DFT results

Calculations on an atomically thin sheet of Br6 Gd1 La1 (on the lattice of GdYBr6) with DFT-LDA yield a net spin moment of 0.88 μ_B/atom.
With MACE-MPA-0 (machine-learned potential), we obtain for Ge1 O5 W1 (I4mm) an atomic volume of 16.7 Å³ per atom.
Calculations on S1 Te4 Zn5 (R3m) (+1.2% biaxial strain in the (0001) plane) with DFT (PBEsol) yield an average electron effective mass of 0.11 mₑ.
With DFT-LDA, we obtain for Cd1 Hg2 S2 Te2 Zn1 (P3m1) (+1% biaxial strain in the (0001) plane) a computed band-gap energy of 0.00 eV.
With DFT (PBE), we obtain for InRuSn4 (I4/mcm) a lowest zone-centre optic mode frequency (negative when imaginary) of 22.31 1/cm.
Calculations on Ge1 N8 Si2 Sn3 (Pm) with RPBE (remark: doubtful: it includes the strain energy of another functional's geometry) yield an E_f of 0.02 eV atom⁻¹.
With r2SCAN meta-GGA, we obtain for Bi1 O3 Sb1 (R3̄) a hole conductivity effective mass (directional harmonic mean) of 1.271 mₑ.
With PET-OMat-S (machine-learned potential), we obtain for CuAu-I GaAlAs₂ (+2% uniaxial strain along [001]) (remark: without LO-TO splitting) a maximum zone-center phonon frequency (no LO-TO splitting) of 357 1/cm.
Calculations on Ca2 Fe1 Mo1 Sb4 (P4̄m2) (at 6 GPa) with r2SCAN meta-GGA yield a mean density of states in a window of roughly ±0.2 eV centred on EF of 0.444 states/eV per atom, a spin polarization around the Fermi energy of -3.46 % and a maximum local spin moment of 2.682 μB.
With DFT (PBEsol), we obtain for Si5C7 (Cm) an E_f of 0.40 eV atom⁻¹.
Calculations on GeSi2 (P3m1) (on the lattice of SnSi2) with DFT (PBEsol) yield a computed direct gap Eg,dir of 0.183 eV.
With r2SCAN meta-GGA, we obtain for Ba1 Nb2 O9 V2 (Cmc2₁) a net spin moment of 0.29 μ_B/atom.
Calculations on S1 Se1 Te2 Zr2 (P3m1) (-2% uniaxial strain along [1-100]) with PBE+D3(BJ) (remark: doubtful) yield a mean density of states in a window of roughly ±0.2 eV centred on EF of 0.259 states/eV per atom.
Calculations on fluorite-type PtAl2 (Fm-3m) with PET-OMAD-S (machine-learned potential) yield a G_VRH of 45.34 GPa, a Young's modulus E in the Hill approximation of 122.2 GPa, an elastic tensor component C11 of 181.5 GPa, an elastic tensor component C12 of 108.9 GPa and an elastic tensor component C44 of 52.62 GPa.
Calculations on ScAlN2 (R-3m) (+2% biaxial strain in the (11-20) plane) with DFT (PBE) (remark: without LO-TO splitting) yield a maximum zone-center phonon frequency (no LO-TO splitting) of 643 1/cm.
With revPBE+U, we obtain for S1 Te1 Zn2 (P3m1) (remark: without LO-TO splitting) a maximum zone-center phonon frequency (no LO-TO splitting) of 272 1/cm.
With HSE06@PBE, we obtain for Bi1 Hf2 K1 O6 (Pmm2) a computed band-gap energy of 4.93 eV.
Calculations on Ag1 S1 Te1 Y1 (Pmm2) with AM05 yield a computed direct gap Eg,dir of 0.602 eV.
With rigid-ion Morse (force field), we obtain for SrCaO2 (P-6m2) (+1% uniaxial strain along [1-100]) an E_strain of 0.507 meV atom⁻¹ and a uniaxial tensile stress (negative in compression) of 1.080 GPa.
With DFT (PBEsol), we obtain for K2CdHgBr6 (P4/mmm) (at 4.5 GPa) a unit-cell parameter a of 5.262 Å, a unit-cell edge length c of 10.59 Å, a density of 4.933 g/cm^3, an average distance from each atom to its closest neighbor of 2.836 Å and an average distance from the Br site to its 2 nearest neighbors of 2.636 Å.
With rev-vdW-DF2, we obtain for Sn3C2Ge (P3m1) a mean density of states in a window of roughly ±0.4 eV centred on EF of 0.200 states/eV per atom.
Calculations on N3 Nb2 Ta4 (Cm) (+2% biaxial strain in the (001) plane) with DFT (PBE) yield a computed band-gap energy of 0.00 eV.
Calculations on Ti3AlC (Pm-3m) with SevenNet-l3i5 (machine-learned potential) yield an E_f of -0.67 eV atom⁻¹.
With MACE-MPA-0 (machine-learned potential), we obtain for Bi1 Na1 Pt1 Rh1 (F4̄3m) an elastic tensor component C11 of 92.28 GPa, an elastic tensor component C12 of 99.77 GPa and an elastic tensor component C44 of 50.55 GPa.
Calculations on Ba1 Ca1 O6 V2 (P4/mmm) (spins ferromagnetic) with DFT (PBE) (remark: doubtful) yield a maximum local spin moment of 0.260 μB.
Calculations on Co6 Fe1 (Cmcm) with MEAM (force field) yield a bulk modulus of 187 GPa.
With revPBE, we obtain for rock-salt ErSb a mean density of states in a window of roughly ±0.2 eV centred on EF of 8.351 states/eV per atom, an avg. Fermi velocity vF of 0.432 10⁵ m/s, a spin polarization around the Fermi energy of -94.53 % and a maximum local spin moment of 2.530 μB. Measurements on ErSb (Fm-3m) find an ordered moment of 7 μB (for Er).
With DFT (PBEsol), we obtain for an atomically thin sheet of Br1 Ge2 P1 (-1% biaxial strain in its plane) an average distance from each atom to its closest neighbor of 2.479 Å, a geometric thickness (center to center of the outermost atoms) of 8.524 Å, a distance from bromine to the closest atom in its first coordination shell of 2.656 Å and a longest Br bond length in the first coordination shell of 2.656 Å.
With PET-OMAD-S (machine-learned potential), we obtain for Mo1 Si2 (Fm3̄m) an E_f of 0.22 eV atom⁻¹. In experiments on Mo1 Si2 (I4/mmm), the formation enthalpy is -137.1 kJ/mol (298 K, combustion calorimetry).
Calculations on 2H-WSe₂ (P6₃/mmc) (+0.8% uniaxial strain along [1-100]) with MACE-MPA-0+D3(BJ) (machine-learned potential) (remark: without LO-TO splitting) yield a maximum zone-center phonon frequency (no LO-TO splitting) of 297 1/cm. Experimentally, unstrained WSe2 (P63/mmc) has a highest zone-centre phonon of 310 cm⁻¹ (resonant Raman scattering).
Calculations on As7 Ga1 In6 (R3m) with DFT (PBE) yield an E_f of -0.24 eV atom⁻¹.
Calculations on Zr2WMoS8 (Pm) (+3% biaxial strain in the (001) plane) with DFT-LDA yield a mean density of states in a window of roughly ±0.4 eV centred on EF of 0.594 states/eV per atom.